Simulation summary

Within GW (G₀W₀@HSE06), GaAsSiTe in P3m1 (on the lattice of GaAsSiSe) is found to have a calculated band gap of 0.55 eV.

Within PBE0, B1 Cu2 Ga1 Se4 in I-4, #82 is found to have a calculated band gap of 2.75 eV.

As1 Ga2 Sb1 in P3m1, #156 (external pressure of 2 GPa) was studied in r2SCAN0, where its calculated band gap equals 1.03 eV. As measured, GaAs0.5Sb0.5 (alloy, F-43m) at ambient pressure has a band gap of 0.81 eV.

Cs2 F5 K1 O1 Zr1 in I4mm, #107 was studied in r²SCAN, where its calculated band gap equals 5.67 eV.

P1 Si1 in R3m, #160 was studied in HISS, where its calculated band gap equals 1.07 eV. When P1 Si1 (Cmc21) is measured, the band gap is 1.71 eV.

the zirconium tin oxide ZrSnO<sub>4</sub> in Cmmm, #65 (1/1 superlattice) was studied in evGW0@r2SCAN, where its calculated band gap equals 4.26 eV.

C1 Hf3 N3 Ti1 in Pmmm, #47 was studied in MS0, where its calculated band gap equals 0.00 eV.

the titanium zirconium tantalum sulfide TiZrTaS<sub>6</sub> in P3m1, #156 was studied in HSE06+D3(BJ), where its calculated band gap equals 0.00 eV.

Within r2SCAN+rVV10, the calcium lanthanum vanadium oxide CaLa<sub>2</sub>VO<sub>6</sub> in R-3, #148 is found to have a calculated band gap of 0.68 eV.

C40 VSi2 in P6222 was studied in r2SCAN+rVV10, where its calculated band gap equals 0.00 eV. Measurements on it find a band gap of 0 eV (a metal, no gap).

Within MS0, BeO in P42/mnm (+1% uniaxial strain along [110]) is found to have a calculated band gap of 8.16 eV. Experimentally, unstrained BeO (wurtzite, P63mc) has a band gap of 10.6 eV.

C1 Ge2 Si5 in I-42m, #121 was studied in r²SCAN, where its calculated band gap equals 0.43 eV.

Within PBEsol, Mg2STe in P3m1 is found to have a calculated band gap of 1.45 eV.

In1 P1 Si1 in R3m, #160 was studied in PBEsol, where its calculated band gap equals 0.77 eV.

Within rVV10, Fr2CuAgTiS4 in C222 is found to have a calculated band gap of 1.54 eV.

MgHfRuPt intermetallic in F-43m, #216 was studied in rSCAN, where its calculated band gap equals 0.00 eV.

Within HISS, Ba<sub>2</sub>Cd intermetallic in C2/m, #12 is found to have a calculated band gap of 0.00 eV.

C2 Si1 Ti1 in P6<sub>3</sub>mc, #186 (external pressure of 10 GPa) was studied in GLLB-SC, where its calculated band gap equals 1.97 eV.

Within GW (G₀W₀@r2SCAN), Ga2SeS in P2/m is found to have a calculated band gap of 2.51 eV.

the lutetium aluminum gallium nitride Lu<sub>2</sub>Al<sub>2</sub>GaN<sub>5</sub> in R-3m, #166 (under uniaxial strain of -3.6% in the [1-100] direction) was studied in r²SCAN, where its calculated band gap equals 1.34 eV.

Within HSE06, the barium bismuth oxide Ba<sub>3</sub>Bi<sub>2</sub>O<sub>8</sub> in R-3m, #166 is found to have a calculated band gap of 2.93 eV.

Within PBEsol+DMFT, Ca2CoO3 in P-3m1 is found to have a calculated band gap of 4.17 eV.

O2 Si1 in I-42d, #122 was studied in HSE06, where its calculated band gap equals 7.59 eV. Experiment gives O2 Si1 (amorphous) a band gap of 8.8 eV (photoconductivity threshold taken as the gap).

Within HSE06, Hf1 S4 Si1 in I4<sub>1</sub>/amd, #141 is found to have a calculated band gap of 2.65 eV.